First-principles data

Q: What does PBE give for B2 CoAl?
A: The volume is 11.6 Å³ per atom.

Task: estimate the PET-MAD-S 1.6+D3(BJ) (machine-learned potential) result for PbSrTi2O6 in Fm-3m (-1% uniaxial strain along [001]).
Answer: volume 11.9 Å³ per atom

Q: What does PBE give for Sr2MgBiO6 in Fm-3m?
A: The volume is 14.1 Å³ per atom.

Task: estimate the PBEsol result for Sr2NiMoO6 in I4/m.
Answer: volume 11.9 Å³ per atom
Experimentally, Sr2NiMoO6 (I4/m) has a volume of 12.16 Å³/atom (diffraction).

Task: estimate the PET-OMAD-S (machine-learned potential) result for Rb2Sn2H5Br in P4/mmm (at 2 GPa).
Answer: volume 19.2 Å³ per atom

Task: estimate the PBEsol result for Pb3Sn2ZnS6 in P4mm.
Answer: volume 23.8 Å³ per atom

Q: What does PBE give for CaCuOSe in Cmcm?
A: The volume is 16.7 Å³ per atom.

Q: What does PBEsol give for cubic LaNiO3?
A: The volume is 10.8 Å³ per atom.
Measurements on LaNiO3 (R-3c) find a volume of 11.25 Å³/atom (diffraction).

Q: What does PET-OMat-S (machine-learned potential) give for YScTaNbO8 in P2 (-2.4% [001] uniaxial strain)?
A: The volume is 12.5 Å³ per atom.

Task: estimate the PBEsol result for BaCaTi2O6 in P4/mmm.
Answer: volume 12.0 Å³ per atom

Q: What does PBEsol give for MgZnHfSnO6 in R3?
A: The volume is 11.3 Å³ per atom.

Q: What does PBE give for MgHgSeTe in P3m1?
A: The volume is 31.9 Å³ per atom.

Q: What does PET-OMat-S (machine-learned potential) give for Ag4CuInSn2 in Pm?
A: The volume is 20.0 Å³ per atom.

Task: estimate the LDA result for Te in Pm-3m (+2% biaxial strain in the (001) plane).
Answer: volume 31.9 Å³ per atom
In the lab, unstrained Te (P3121) shows a volume of 33.99 Å³/atom (diffraction).

Task: estimate the revTPSS result for ordered CoGe0.5Si0.5 in P4/mmm (pressure: 8 GPa).
Answer: volume 10.8 Å³ per atom

Task: estimate the PBE+D3(BJ) result for Nb2Re2S3Se5 in P3m1.
Answer: volume 19.3 Å³ per atom

Q: What does r²SCAN give for Ge2Si in P-3m1?
A: The volume is 21.8 Å³ per atom.

Task: estimate the PET-OMAD-S (machine-learned potential) result for Na4Rh2HgSi in R3m.
Answer: volume 17.8 Å³ per atom

Q: What does PBEsol give for LiPt7 in Fm-3m?
A: The volume is 14.5 Å³ per atom.
Measurements on it find a volume of 14.41 Å³/atom (diffraction).

Task: estimate the PBEsol result for Fe5Co4Pd in P4/mmm (-0.5% biaxial strain in the (001) plane).
Answer: volume 11.4 Å³ per atom

Q: What does PBEsol give for CaF2-type CoSi2 (+1% [111] uniaxial strain)?
A: The volume is 12.6 Å³ per atom.
When unstrained CoSi2 (Fm-3m) is measured, the volume is 12.87 Å³/atom (diffraction).

Q: What does MACE-MPA-0 (machine-learned potential) give for Ir2Co5Ni in C2/m (+0.8% [100] uniaxial strain)?
A: The volume is 12.1 Å³ per atom.

Task: estimate the rev-vdW-DF2 result for PbCdSe2 in P-6m2.
Answer: volume 34.9 Å³ per atom

Q: What does PET-OMat-S (machine-learned potential) give for HfZrNb2Si4 in Pmmm (at 3 GPa)?
A: The volume is 16.6 Å³ per atom.

Q: What does LDA give for stannite Cu2CdGeSe4 in I-42m (-1.2% (001) biaxial strain)?
A: The volume is 22.0 Å³ per atom.

Task: estimate the MEAM (force field) result for MnCo3 in R-3m (-0.5% (0001) biaxial strain).
Answer: volume 11.1 Å³ per atom

Task: estimate the LDA result for CdI2-type SnSe2.
Answer: volume 24.7 Å³ per atom
In experiments on it, the volume is 25.64 Å³/atom (diffraction).

Q: What does PET-OMAD-S (machine-learned potential) give for InGaO3 in Cm?
A: The volume is 12.0 Å³ per atom.
Experiment gives InGaO3 (P63/mmc) a volume of 11.42 Å³/atom (diffraction).

Q: What does PBEsol give for Li4Mn4PAs3 in P4mm?
A: The volume is 15.0 Å³ per atom.

Task: estimate the PET-OMAD-S (machine-learned potential) result for SnSi5Ge6 in P-4m2.
Answer: volume 22.3 Å³ per atom

Task: estimate the SevenNet-l3i5 (machine-learned potential) result for Cd4ZnSeS4 in Cm.
Answer: volume 25.5 Å³ per atom

Q: What does r2SCAN+rVV10 give for 1T-TaS2 in P-3m1?
A: The volume is 19.5 Å³ per atom.
In experiments on TaS2 (Fmm2), the volume is 35.06 Å³/atom (diffraction).